Computed values

| Crystal | Symmetry | Theory | Remark | Computed bandgap [eV] | observed |
|---|---|---|---|---|---|
| orthorhombic Sn2Y | Cmcm | DFT-PBE | - | 0.0 | - |
| anti-CdCl2-type Cs2O | - | DFT-HSE06 | - | 2.3 | band gap 2.0 eV |
| corundum-type In2O3 | - | DFT-HSE06 | - | 2.7 | band gap 3.0 eV (corundum type, approximate) |
| orthorhombic CoSmGe2 | Cmcm | DFT-r2SCAN | 4f levels left out | 0.0 | - |
| NpO3F | Immm | DFT-HSE06 | - | 2.8 | - |
| PaTc | Pm-3m | DFT-PBE | - | 0.0 | - |
| hexagonal Co3YB2 | P6/mmm | DFT-r2SCAN | - | 0.0 | band gap 0 eV (a metal, no gap) |
| AgMg2InTe4 | Pmn21 | DFT-r2SCAN | - | 1.7 | - |
| half-Heusler PbPdZr | - | DFT-HSE06 | - | 0.5 | - |
| monoclinic MgI2O6 | P2_1 | DFT-HSE06 | - | 4.9 | - |
| rhombohedral Sn4Ca3Se7 | R3 | DFT-HSE06 | - | 1.4 | - |
| trigonal AlGaSeS2 | P-3m1 | DFT-HSE06 | - | 2.5 | - |
| rhombohedral Pt2Er3 | R-3 | DFT-r2SCAN | 4f levels left out | 0.0 | - |
| TiSiO4 | I41/amd | DFT-HSE06 | - | 4.4 | - |
| monoclinic NaGe2N3 | Cc | DFT-HSE06 | - | 2.9 | - |
| tetragonal Ir2LaSi2 | I4/mmm | DFT-r2SCAN | - | 0.0 | Ir2LaSi2 (P4/nmm): band gap 0 eV (a metal, no gap) |
| monoclinic AlGaCu2O4 | C2/m | DFT-HSE06 | - | 2.9 | CuAl0.5Ga0.5O2 (alloy, R-3m): band gap 2.84 eV (optical absorption) |
| rhombohedral TiSrO3 | R-3c | evGW0 | - | 4.1 | TiSrO3 (perovskite): band gap 3.2 eV (approximate value) |
| orthorhombic AgLi3O2 | Iba2 | DD-r2SCANH with spin-orbit coupling | - | 3.2 | - |
| monoclinic TiO5S | C2/c | DFT-HSE06 | - | 4.3 | - |
| chalcopyrite CdSiAs2 | I-42d | evGW0 | - | 1.6 | band gap 1.55 eV (chalcopyrite, 298 K, direct) |
| tetragonal PdNa6Cs2 | P-4m2 | r2SCAN+rVV10 | - | 0.0 | - |
| BaGa2H2 | P-3m1 | DFT-HSE06 | - | 0.0 | - |
| InIrV2O8 | C2/m | DFT-HSE06 | - | 2.5 | - |
| cubic ZnLi2H4 | Fd-3m | DFT-HSE06 | - | 3.9 | - |
| Li6Sr3Ta2O11 | Pmma | DFT-r2SCAN | - | 4.7 | - |
| rhombohedral Th5Zn2As2N6 | R-3m | DFT-r2SCAN | - | 0.6 | - |
| Hf7Ti4N12 | R-3m | DFT-r2SCAN | - | 0.1 | - |
| orthorhombic CdBiO2Cl | Cmcm | r2SCAN+rVV10 | - | 2.1 | - |
| RbMgP | P4/nmm | r2SCAN+rVV10 | - | 2.1 | - |
| orthorhombic RhNbSb | Pnma | DFT-r2SCAN | - | 0.0 | - |
| monoclinic TiInSeBr5 | P2 | DFT-HSE06 | - | 1.6 | - |